When sphalerite-type CdSe is calculated with AM05, the mean atomic volume is 29.0 A^3/atom. In experiments on CdSe (P63mc), the volume is 28.05 Å³/atom (diffraction).